Simulation summary

| Crystal | Symmetry | Case | measured | Method | Remark | Result |
|---|---|---|---|---|---|---|
| CoNiCu | Imm2 | - | - | optB88-vdW | - | density of states within about 0.2 eV of the Fermi energy 1.229 states/eV per atom; mean carrier speed at the Fermi energy 2.254 10⁵ m/s; spin polarization near EF -74.15 %; maximum site-projected spin moment 1.596 μ_B |
| GaB2As3 | Imm2, orthorhombic | (100)-oriented surface, 7.2 Å thick | - | r²SCAN | - | specific surface energy 0.93 J/m^2 |
| zincite (zinc oxide) | - | (10-10)-oriented surface, 5.6 Å thick | electron affinity 4.6 eV (single crystal, (10-10) face, sputtered and annealed, extrapolated to time zero after annealing, ARUPS) | GGA-PBEsol | - | electron affinity χ 4.60 eV |
| Be2GaTi3 | P-3m1, trigonal | (10-10)-oriented surface, 3.7 Å thick | - | GGA-PBEsol | - | specific surface energy 2.42 J/m^2 |
| δ-AuSn | - | - | a = 4.323, c = 5.517 Å (δ) | GGA-PBEsol | - | a-axis length 4.333 Å; length of lattice vector c 5.541 Å |
| In2TeSe | - | (110) film, about 9 Å thick ({100} on the underlying cubic axes) | - | GGA-PBE | - | density of states within about 0.2 eV of the Fermi energy 0.433 states/eV per atom |
| alpha-titanium | P6_3/mmc, hexagonal | - | volume 17.66 Å³/atom (diffraction) | MEAM (force field) | - | volume 17.4 Å³/atom |
| ordered W0.5Mo0.5Se1.5Te0.5 | P3m1, trigonal | arsenic-for-tellurium substitution (next to 3 Mo), 1 of 6 replaced | - | GGA-PBE | doubtful: it includes the strain energy of another functional's geometry | substitution energy E_sub 0.47 eV |
| PbFCl-type BaFCl | - | neutral barium-site vacancy, supercell size: 24 atoms, reference: pure elements | - | r²SCAN | doubtful: it includes the strain energy of another functional's geometry | ΔEf 12.60 eV |
| manganese phosphide | Pnma, orthorhombic | (100)-oriented surface, 10.3 Å thick | - | GGA-PBEsol | - | density of states within about 0.2 eV of the Fermi energy 0.809 states/eV per atom; spin polarization near EF -14.37 %; maximum site-projected spin moment 2.017 μ_B |
| ScInGaN3 | Cm, monoclinic | - | - | GGA-PBEsol | - | average distance between Ga and its 4 nearest neighbours 1.977 Å |
| MnNiTiO4 | Imma, orthorhombic | - | - | GGA-PBEsol | not the ground state | volume 10.6 Å³/atom |
| ordered Ba0.5Sr0.5Si2 | I-4m2, tetragonal | neutral strontium-site vacancy, cell size N_atoms = 30 | - | GGA-PBEsol | - | average outward movement of the atoms coordinating the defect site -0.016 Å; greatest distance moved by any host atom 0.052 Å |
| CoPtNi | Imm2, orthorhombic | (010)-oriented surface, 8.9 Å thick | - | GGA-PBE | doubtful: it includes the strain energy of another functional's geometry | specific surface energy 2.18 J/m^2 |
| Al5P2As3 | R3m | (11-20) surface, 4.0 Å film | - | GGA-PBE | - | mean nearest-neighbour distance 2.355 Å; height difference between the highest and lowest nuclei in the film 2.568 Å; closest atom–atom distance 2.304 Å |
| ordered Mg0.25Zn0.75O | Amm2, orthorhombic | neutral oxygen-site vacancy (next to 2 Mg and 2 Zn), cell size N_atoms = 32 | Mg0.25Zn0.75O (alloy, wurtzite, P63mc): band gap 3.8 eV (film, 300 K, optical absorption) | PBE0@PBE | - | computed largest energy gap near the Fermi level 3.154 eV; computed energy gap between occupied and unoccupied states 3.154 eV |